Simulation summary

Compound	Symmetry	Case	Theory	Remark	Computed band gap [eV]	experiment
monoclinic AsP5	No. 8	-	r²SCAN+rVV10	-	0.44	-
rhombohedral Mg2Sc2Pt3	No. 166	-	PBEsol	-	0.00	-
Sr2TeBr2	R-3m	sheet, 2 layers	HSE06+D3	doubtful: the cell may not be fully relaxed	3.73	-
monoclinic ordered Zr0.5Ti0.5Te2	No. 12	ultrathin sheet, 1 monolayer	rev-vdW-DF2	-	0.00	-
tetragonal TiNiGe2 (100) surface	No. 129	5.5 Å thick	HSE03	-	0.00	-
orthorhombic Ca2IrO4	No. 65	-	HSE06	-	0.00	-
V2Pd	P4/nmm	(100) surface, 5.9 Å film	PBEsol+DMFT	-	0.00	-
monoclinic Ca2In2Bi3	No. 12	-	HSE06	-	0.00	-
orthorhombic La4H3FCl8	No. 44	-	PBEsol+D3(BJ)	-	3.86	-
monoclinic La2PbI2	No. 12	-	HSE06+D3	-	0.55	-
cubic Ti3Mo5	No. 229	-	HSE06	-	0.00	-
monoclinic ScSeS (100) surface	No. 4	3.7 Å thick	HSE06	doubtful: the cell's symmetry or starting geometry may have kept it from a lower structure	0.00	-
ZnWN2	P63/mmc	(11-20) surface, 5.8 Å film	LDA	doubtful: the gap is so narrow that the bands may be crossed or inverted	0.03	-
tetragonal BaNiRuGe2 (100) surface	No. 119	6.1 Å thick	HSE03	-	0.00	-
tetragonal TiAuIn2	No. 123	-	SOGGA	-	0.00	-
monoclinic CsPdBr3 (010) surface	No. 12	10.7 Å thick	HSE06	-	2.90	-
InAl5Sb6	Pm	-	LDA	-	1.05	-
tetragonal Rh3CoGa4	No. 123	-	HSE06	-	0.00	-
tetragonal CuO	No. 131	-	N12	-	0.00	-
monoclinic SrW2O6	No. 12	-	HSE06	-	2.57	-
monoclinic CaTiF6 (100) surface	No. 12	8.2 Å thick	r²SCAN+rVV10	-	5.38	-
tetragonal Sr2TiO3F2 (100) surface	No. 129	5.6 Å thick	BEEF-vdW	-	2.86	bulk Sr2TiO3F2 (P4/nmm): band gap 3.36 eV (powder, 295 K, diffuse reflectance)
orthorhombic Ta4TiNb4	No. 69	-	HSE06	-	0.00	-
orthorhombic VW2GeSi5 (100) surface	No. 42	9.0 Å thick	r2SCAN	-	0.00	-